Computed values

[MS-PBEl] Ru (Im-3m): atomic volume = 13.9 Å^3/atom [observed: Ru (P63/mmc): volume 13.55 Å³/atom (diffraction)]